Computed values

According to r²SCAN, orthorhombic ZrTa (Cmmm) has a volume of 20.1 Å³ per atom.

According to PBE, monoclinic ScNbO4 (P21) has a density of 5.009 g/cm³, a mean distance to the nearest neighbour of 2.012 Å, a lattice constant a of 5.069 Å, a lattice constant b of 5.087 Å, a lattice constant c of 5.270 Å and a β of the conventional cell of 99.95 °.

According to revTPSS, cubic MnMo (Pm-3m) has a density of states within about 0.2 eV of the Fermi level of 1.333 states/eV per atom and a mean Fermi velocity of 3.678 10⁵ m/s.

At the PBE level, tetragonal CdAlGaTe4 (I-4) shows a volume of 33.8 Å³ per atom.

At the PBEsol level, rhombohedral Ni3Au3Sn2 (R-3m) (+3% (10-10) biaxial strain, out-of-plane dimension fixed) shows a density of states within about 0.2 eV of the Fermi level of 0.505 states/eV per atom, an energy relative to the unstrained cell of 21.77 meV/atom and a mean in-plane stress, positive in tension of 6.811 GPa.

Measurements on unstrained P2Se5 (P21/c) find a volume of 26.97 Å³/atom (295 K, diffraction). According to optB88-vdW, orthorhombic P2Se5 (Fdd2) (-2.4% (100) biaxial strain) has a volume of 27.8 Å³ per atom.

When unstrained WSe2 (P63/mmc) is measured, the smallest direct gap is 1.69 eV (0 K, reflectance of the A exciton). According to GLLB-SC, 2H-WSe2 (P63/mmc) (+0.5% (0001) biaxial strain) has a computed smallest direct gap of 1.846 eV.

According to MACE-MPA-0 (machine-learned potential), orthorhombic Sr2ScNbO6 (Pmm2) (remark: without LO-TO splitting) has a highest zone-center phonon of 761 cm⁻¹.

According to PBE, orthorhombic TiCoSi (Pnma) has a volume of 13.0 Å³ per atom.

At the SevenNet-0 (machine-learned potential) level, rhombohedral CuLaTe2 (R-3m) shows a formation energy of -0.85 eV per atom.

When MnSe (P63mc) at ambient pressure is measured, the volume is 24.70 Å³/atom (diffraction). At the revPBE level, hexagonal MnSe (P63/mmc) (pressurized to 4 GPa) (remark: not the ground state) shows a volume of 18.7 Å³ per atom.

At the PBE level, orthorhombic Pt2Fe3 (Immm) shows a density of 13.58 g/cm³, a mean distance to the nearest neighbour of 2.655 Å, a lattice constant a of 2.707 Å, a lattice constant b of 3.698 Å, a lattice constant c of 13.62 Å and a mean distance from the Pt site to its 8 nearest neighbours of 2.668 Å.

At the PBEsol level, orthorhombic PtNiGe2 (Pmn21) ([010], [001] shear strain component = +1.8%) shows a mean distance to the nearest neighbour of 2.418 Å, a shortest distance from Pt to its first shell of neighbours of 2.398 Å and a longest distance from Pt to its first shell of neighbours of 2.903 Å.

According to SevenNet-0 (machine-learned potential), tetragonal InGa2PBi2 (I-4m2) (under uniaxial strain of +1% in the [100] direction) has a volume of 30.3 Å³ per atom.

In experiments on CdTiO3 (Pnma), the band gap is 2.8 eV (powder, diffuse reflectance). According to r²SCAN, orthorhombic CdTiO3 (Imma) has a computed smallest direct gap of 2.449 eV.

At the vdW-DF-cx level, hexagonal BiSe2 (P63/mmc) (remark: doubtful: it includes the strain energy of another functional's geometry) shows a formation energy of -0.06 eV per atom.

According to PBEsol, hexagonal NdIrAuSi3 (P-6m2) has a density of states within about 0.2 eV of the Fermi level of 2.707 states/eV per atom, a spin polarisation near the Fermi level of 85.31 % and a largest spin moment on one atom of 3.266 μB.

According to PET-OMAD-S (machine-learned potential), cubic GaSb3N4 (P-43m) has a volume of 16.5 Å³ per atom.

According to HSE06@PBE, trigonal ordered In0.5Al0.5Sb (P3m1) has a computed smallest direct gap of 1.105 eV.

In the lab, Au2Bi (Fd-3m) shows a volume of 20.87 Å³/atom (diffraction). According to r²SCAN, C15 Au2Bi has a volume of 21.8 Å³ per atom.

According to EAM (force field), monoclinic Fe3Pt2Ni5 (C2/m) (+4.5% (001) biaxial strain) has a volume of 11.5 Å³ per atom.

According to WC, monoclinic ordered Ga0.5Al1.5O3 (Cm) (under uniaxial strain of -1% in the [100] direction) has a hole mass (harmonic mean over directions) of 3.594 m_e.

At the PET-OMAD-S (machine-learned potential) level, monoclinic ordered Cd0.5Zn0.5O (Cm) (Cm atomic arrangement with 44% mixed pairs) shows a volume of 13.8 Å³ per atom.

According to AM05, hexagonal BaZrNi10 (P6/mmm) (+2% (0001) biaxial strain) has a magnetic moment of 0.27 μB per atom.